HfAl5 (#65), +1% uniaxial deformation along [001] | r2SCAN meta-GGA | lowest optical-branch frequency at the BZ center (negative for an imaginary mode): 158.5 cm-1
ScSeH (#187) | DFT (PBEsol) | Debye temperature Θ_D from the average sound velocity: 551.5 K
CoSb2 (cobalt diantimonide) (#140) | HSEsol | calculated band gap: 0.00 eV; vs experiment: CoSb2 (P21/c): band gap 0.17 eV (thermal gap)
AgCuBi (I4mm) | DFT (PBEsol) | calculated density: 10.94 g/cc | mean nearest-neighbour distance: 2.770 Å | cell parameter a: 3.335 Å | lattice parameter c: 10.39 Å | average nearest-neighbor distance at the 14-coordinate Bi site: 3.174 Å
Ag5Al (#123), +0.75% uniaxial deformation along [100] | r2SCAN meta-GGA (remark: without LO-TO splitting) | maximum zone-center phonon frequency (no LO-TO splitting): 242 cm-1
CdP4 (cadmium tetraphosphide) (#14) | DFT (PBEsol) | calculated band gap: 0.18 eV; vs experiment: band gap 0.91 eV
SbSeI (P3m1) | r²SCAN+D3(BJ) | mean atomic volume: 32.8 Å3/atom; vs experiment: SbSeI (Pnma): volume 31.15 Å³/atom (diffraction)
wurtzite aluminium nitride | r2SCAN meta-GGA (remark: without LO-TO splitting) | maximum zone-center phonon frequency (no LO-TO splitting): 740 cm-1; vs experiment: AlN (F-43m): highest zone-centre phonon 646 cm⁻¹ (film, infrared spectroscopic ellipsometry)
GaAl5P5Sb (#156) | mBEEF | calculated band gap: 0.34 eV
MgAgSe2O6 (#12) | r²SCAN-L | N(E) within ~0.2 eV of E_F: 0.265 states/eV per atom
CrPdFeNi3 (R3m) | DFT (PBEsol) (remark: not the ground state; doubtful: the cells may be in different spin or electronic states, so their differences needn't come from the stated change) | mixing enthalpy with respect to F-43m CrPdNi4 and F-43m CrPdFe4: 50.79 meV atom⁻¹
Heusler TiCo2Al (Fm-3m) | r2SCAN meta-GGA | N(E) within ~0.2 eV of E_F: 0.294 states/eV per atom | mean Fermi velocity ⟨v_F⟩: 4.583 10⁵ m/s | spin polarization near the Fermi level: 98.96 % | largest local magnetic moment (spin contribution): 0.817 Bohr magnetons; vs experiment: ordered moment 0.35 μB (for Co)
Fe (elemental iron) (#225), at p = 5 GPa | DFT (PBEsol) (remark: doubtful) | elastic modulus C44: 290.9 GPa | ν_VRH: 0.251 | aggregate compressional wave velocity V_P: 8.034 km/s | speed of sound (shear waves, polycrystal): 4.630 km/s | Debye temperature Θ_D from the average sound velocity: 717.2 K; vs experiment: Fe (Im-3m) at ambient pressure: Poisson's ratio 0.28 (welded), longitudinal speed of sound 5.85 km/s (polycrystal, 293 K), transverse speed of sound 3.11 km/s (polycrystal, 300 K), Debye temperature 477 K (calorimetric, limit T to 0 K)
BaCaZnTe3 (Cmcm) | DFT (PBEsol) | m_h* (harmonic average over directions): 0.312 m₀
In5GaN5As (#156) | MACE-MPA-0 (machine-learned potential) | G_Hill: 31.48 GPa | Young's modulus (Voigt–Reuss–Hill average): 85.17 GPa | elastic modulus C11: 136.6 GPa | elastic modulus C12: 60.97 GPa | elastic modulus C13: 77.01 GPa | elastic modulus C33: 178.3 GPa
18R-zinc(II) sulfide (#160) | r2SCAN meta-GGA | cell parameter a: 3.809 Å | lattice parameter c: 56.07 Å | calculated density: 4.134 g/cc | mean nearest-neighbour distance: 2.333 Å; vs experiment: a = 3.822, c = 46.79 Å (15R, hexagonal axes); ZnS (phase not stated): density 4.1 g/cm³